Computed values

1. rhombohedral PbSnSSe [No. 160]: DFT (PBE) E_form -0.5 eV/atom
2. cubic perovskite lanthanum aluminate, under uniaxial strain of -3% in the [001] direction: DFT (PBEsol) strain-induced change in total energy 9.808 meV/atom, uniaxial tensile stress (negative in compression) -9.975 GPa
3. stishovite (silica): DFT (PBE) E_form -2.6 eV/atom [measured: formation enthalpy -874.4 kJ/mol (stishovite, 298 K)]
4. Sn2Ge2SeTe3 [Cm], -1% uniaxial strain along [001]: DFT (PBE) (remark: doubtful: the gap is so narrow that the bands may be inverted) hole effective mass m_h* harmonically averaged over directions 0.275 mₑ
5. Ti2AlCu [P4mm]: AM05 volume 15 Å³/atom
6. rhombohedral lead titanate [No. 160]: DFT (PBEsol) electron band mass 1.31 mₑ
7. hexagonal HgZnS2 [No. 186], +2.4% strain along the [11-20] axis, no transverse cell relaxation: DFT (PBEsol) calculated minimum direct band gap 0.304 eV
8. tetragonal YSc2InN4 [No. 119], (001) plane strained biaxially by +1.5%, remaining dimensions unchanged: r2SCAN meta-GGA (remark: without LO-TO splitting) highest optical phonon frequency at Γ 521 cm⁻¹
9. rhombohedral In2Ga2AsSb3 [No. 160]: r2SCAN meta-GGA N(E) within ~0.2 eV of E_F 0.054 states/eV per atom
10. rhombohedral bismuth ferrite, at p = 10 GPa: DFT (PBEsol) largest local spin magnetic moment μ_spin 3.236 μB [measured: BiFeO3 (rhombohedrally distorted perovskite, R3c) at ambient pressure: ordered moment 4.11 μB (single crystal, for Fe)]
11. LiV2O4 spinel, biaxially strained by +0.75% in the (001) plane: DFT (PBEsol) net magnetic moment μ 0.4 μB per atom
12. orthorhombic AuIn4 [No. 68]: LAK (remark: doubtful: it includes the strain energy of another functional's geometry) E_form -0.1 eV/atom
13. cubic copper(II) selenide [No. 216]: PET-MAD-S 1.6 (machine-learned potential) volume 20 Å³/atom [measured: CuSe (P63/mmc): volume 19.31 Å³/atom (diffraction)]
14. cubic silicon nitride [No. 227], at the lattice parameters of Ge3N4: DFT (PBE) wavenumber of the lowest-lying optical phonon at the Brillouin zone centre (negative if imaginary) 221.2 cm⁻¹, ε_∞ (isotropic average) 6.276, long-wavelength index of refraction (isotropic average) 2.505, signed birefringence (n_ε − n_ω) 0.000 [measured: unstrained Si3N4 (amorphous): electronic permittivity 3.8; unstrained Si3N4 (amorphous, noncrystalline): refractive index 2.066 (at 413.3 nm)]
15. CdHgZn2S4 [Cm], -1% biaxial strain in the (100) plane: HSE06@PBE calculated band-gap energy 1.9 eV
16. In2Te3, sheet, on the lattice of Sb2Te3: DFT-LDA (remark: without LO-TO splitting) highest optical phonon frequency at Γ 154 cm⁻¹
17. monoclinic In4GaAlP6 [No. 8], under uniaxial strain of +1.5% in the [100] direction: DFT (PBE) hole effective mass m_h* harmonically averaged over directions 0.146 mₑ, strain-induced change in total energy 1.268 meV/atom, uniaxial tensile stress (negative in compression) 1.068 GPa
18. trigonal MgBe2As2 [No. 164]: CHGNet 0.3.0 (machine-learned potential) elastic stiffness coefficient c44 4.61 GPa, Poisson's ratio (Voigt–Reuss–Hill average) 0.430, longitudinal sound speed in the polycrystalline material 5.103 km s⁻¹, polycrystalline transverse sound velocity 1.791 km s⁻¹, Debye characteristic temperature from elastic data 239.5 K
19. tetragonal PbPtHfO4 [No. 107]: rVV10 calculated band-gap energy 0.6 eV
20. monoclinic ruthenium tetroxide [No. 15], biaxially strained by -1.5% in the (100) plane: HSEsol calculated band-gap energy 3.4 eV
21. orthorhombic W2MoO9 [No. 65], shear strain of +2.25% between the [100] and [010] directions: mBJ (remark: doubtful) electron band mass 0.34 mₑ
22. hexagonal BaIn2P2 [No. 194]: r2SCAN meta-GGA wavenumber of the lowest-lying optical phonon at the Brillouin zone centre (negative if imaginary) 33.83 cm⁻¹
23. orthorhombic WTiO4 [No. 65]: revPBE N(E) within ~0.2 eV of E_F 0.646 states/eV per atom
24. orthorhombic HfSi2C3 [No. 36]: DFT (PBEsol) (remark: doubtful) average of the 4 shortest interatomic distances from the Hf site 2.205 Å